Computed values

[r²SCAN] NiCu3(100) slab (space group I4/mmm), 7.1 Å film: work function Φ = 4.7 eV
[rVV10+U] PrCuSb2(100) slab (space group P4/nmm), 4.3 Å film: work function Φ = 3.9 eV
[vdW-DF-cx] Pd25Ge9 (space group P-3) (remark: doubtful: it includes the strain energy of another functional's geometry): formation energy from the elements = -0.4 eV atom⁻¹
[rVV10] CaCu2Sb2O4Se2 (space group C2/m), Bi substituting for Sb, 1 in 8: average DOS within approximately ±0.4 eV of the Fermi level = 0.450 states/eV per atom
[GGA-PBEsol] TiFe4In (space group F-43m), neutral Ti-on-In antisite, 24-atom cell, from the pure elements (remark: doubtful): energy of formation = -0.8 eV
[sX-LDA] NaSrBi (space group P-62m), (10-10) surface, 21.6 Å film: calculated minimum direct band gap = 0.352 eV
[GGA-PBEsol] Ti5ZnGa2 (space group I4/mmm): volume = 15 Å³/atom
[GGA-PBEsol] ordered Mg0.25Hg0.75S0.25Te0.75 (space group Amm2): formation energy from the elements = -0.3 eV atom⁻¹
[r²SCAN] Sn3Ge3Se5Te (space group P1), Sn(Ge)[0] center (next to 6 Se), 36-atom cell, from the pure elements: energy of formation = -0.5 eV
[r²SCAN] MnV4PtC2 (space group Immm): θD from the mean sound velocity = 581.5 K
[GGA-PBEsol] RbAuSe (space group Cmcm): volume = 32 Å³/atom; vs expt.: volume = 31.76 Å³/atom (diffraction)
[HSE] CaIr2GaSi(100) slab (space group P4/nmm), 4.1 Å film: calculated E_gap = 0.0 eV